Formula & Symmetry & System & Functional & Remark & Result & expt. \\
\hline
Ag2CuSn & Pmm2 & +1% uniaxial strain along [001] & PET-OMat-S (machine-learned potential) & - & volume 18 Å³ per atom & - \\
InNbO4 (indium niobate) & Pban & - & LDA & - & theoretical band gap 2.0 eV & - \\
ZrPtCo2Si4 & Pm & 8 GPa & PBEsol & - & volume 13 Å³ per atom & - \\
WSSe & P-6m2 & biaxially strained by -2.4% in the (0001) plane, cell otherwise fixed & PBE+D3(BJ) & - & energy relative to the unstrained cell 20.17 meV/atom; mean in-plane stress, positive in tension -7.337 GPa & - \\
ordered Ba0.5Sr0.5ZrO3 & P4/mmm & biaxially strained by +1.5% in the (001) plane, cell otherwise fixed & rigid-ion Morse (force field) & - & energy relative to the unstrained cell 8.921 meV/atom; mean in-plane stress, positive in tension 6.245 GPa & - \\
MgSnZn2O4 & P-42m & at 4 GPa & PBE & - & theoretical band gap 0.7 eV & - \\
CsYCdSe3 & Cmcm & - & LDA & doubtful & mean electron effective mass 0.53 electron masses & - \\
Cr6Cu2CN & Fm-3m & ε_biax = +1.2% in the (111) plane & PBEsol & - & density of states within about 0.2 eV of the Fermi level 1.348 states/eV per atom; energy relative to the unstrained cell 2.864 meV/atom; mean in-plane stress, positive in tension 3.684 GPa & - \\
ordered In0.75Ga0.25Te0.5Se0.5 & F222 & - & PBE & - & formation energy -0.3 eV per atom & - \\
Ti3MoN2 & Imm2 & -3% biaxial strain in the (001) plane, other dimensions held & PET-OMAD-S (machine-learned potential) & - & energy relative to the unstrained cell 39.41 meV/atom; mean in-plane stress, positive in tension -18.95 GPa & - \\
cubic perovskite strontium cobaltite & - & ε_biax = -1% in the (001) plane & RPBE & - & net magnetic moment 0.5 μB per atom & unstrained SrCoO3 (cubic perovskite, Pm-3m): saturation moment per atom = 0.5 μB \\
B2 TaRu & - & - & AM05 & - & density of states within about 0.2 eV of the Fermi level 1.470 states/eV per atom; mean Fermi velocity 3.344 10⁵ m/s & - \\
t-zirconia & - & +2.4% axial strain in the [001] direction & MACE-MPA-0 (machine-learned potential) & - & energy relative to the unstrained cell 4.956 meV/atom; uniaxial stress, positive in tension 5.322 GPa & - \\
PdAuAl4 & R-3m & - & MACE-MPA-0 (machine-learned potential) & - & volume 18 Å³ per atom & - \\
fluorite-type CoSi2 & Fm-3m & at 3 GPa & GFN1-xTB (tight binding) & without LO-TO splitting & highest zone-center phonon frequency 352 cm⁻¹ & - \\
ZrAs (zirconium monoarsenide) & Fm-3m & - & rSCAN & - & density of states within about 0.2 eV of the Fermi level 0.501 states/eV per atom; mean Fermi velocity 7.380 10⁵ m/s; shear modulus (Hill average) 68.61 GPa; Young's modulus (Hill average) 174.2 GPa; elastic constant C11 310.9 GPa; elastic constant C12 33.51 GPa & - \\
γ-copper(I) chloride & - & ε_biax = -0.75% in the (110) plane & GFN1-xTB (tight binding) & - & theoretical smallest direct gap 1.755 eV & unstrained CuCl (zincblende, F-43m): band gap = 3.4 eV \\
ordered In0.5Al0.5As0.5Sb0.5 & Pmm2 & ε_biax = +3% in the (100) plane & PBE & - & lattice constant a 4.283 Å; lattice constant b 4.508 Å; lattice constant c 12.69 Å; density 4.590 g/cm³; mean distance to the nearest neighbour 2.672 Å; shortest distance from As to its first shell of neighbours 2.549 Å & - \\
Ga5InN6 & Cm & - & HSE06@PBE & - & theoretical smallest direct gap 2.427 eV & - \\
YInN2 & C2/m & ordered C2/m structure & PBEsol & doubtful & hole mass (harmonic mean over directions) 0.485 m_e & - \\
Cd2ZnS3 & I-4m2 & +1.5% biaxial strain in the (001) plane & PET-OMat-S (machine-learned potential) & - & volume 24 Å³ per atom & - \\
CuTlSe2 & I-42d & ε_biax = +1.5% in the (001) plane & PBE+U & - & theoretical band gap 0.0 eV & - \\
ordered Hf0.75Zr0.25N & Cmmm & ε_biax = +1.5% in the (001) plane & PBEsol & - & density of states within about 0.2 eV of the Fermi level 0.305 states/eV per atom; energy relative to the unstrained cell 8.311 meV/atom; mean in-plane stress, positive in tension 7.728 GPa & - \\
BiSbAs2O10 & P-1 & ε_biax = -1% in the (100) plane & PBE & - & longest distance from Bi to its first shell of neighbours 2.179 Å; strain normal to the (100) plane 0.508 % & - \\
IrCu3Al8 & C2 & - & r2SCAN & - & density of states within about 0.4 eV of the Fermi level 0.322 states/eV per atom & - \\
GaVO4 (gallium vanadate) & Cmmm & - & MS2 & - & theoretical smallest direct gap 0.709 eV & - \\
Li2HOCl & Pnma & - & r2SCAN & doubtful: it includes the strain energy of another functional's geometry & formation energy -1.8 eV per atom & - \\
Ag3Cu3Al2 & R-3m & ε_biax = -2.4% in the (0001) plane & MACE-MPA-0 (machine-learned potential) & - & energy relative to the unstrained cell 11.79 meV/atom; mean in-plane stress, positive in tension -5.446 GPa & - \\
ordered AlAs0.75Sb0.25 & Pmm2 & - & PBE & - & lattice constant a 4.143 Å; lattice constant b 8.295 Å; lattice constant c 5.842 Å; density 3.759 g/cm³; mean distance to the nearest neighbour 2.510 Å; shortest distance from Sb to its first shell of neighbours 2.638 Å & - \\
In2O (indium suboxide) & Pn-3m & - & PBE & - & density of states within about 0.2 eV of the Fermi level 0.550 states/eV per atom; elastic constant C11 57.64 GPa; elastic constant C12 36.36 GPa; elastic constant C44 -10.83 GPa & - \\
CrNbS4 & P-6m2 & - & rVV10 & doubtful & volume 18 Å³ per atom & - \\
CrNbO4 & Cmmm & - & PBE & - & formation energy -2.3 eV per atom & - \\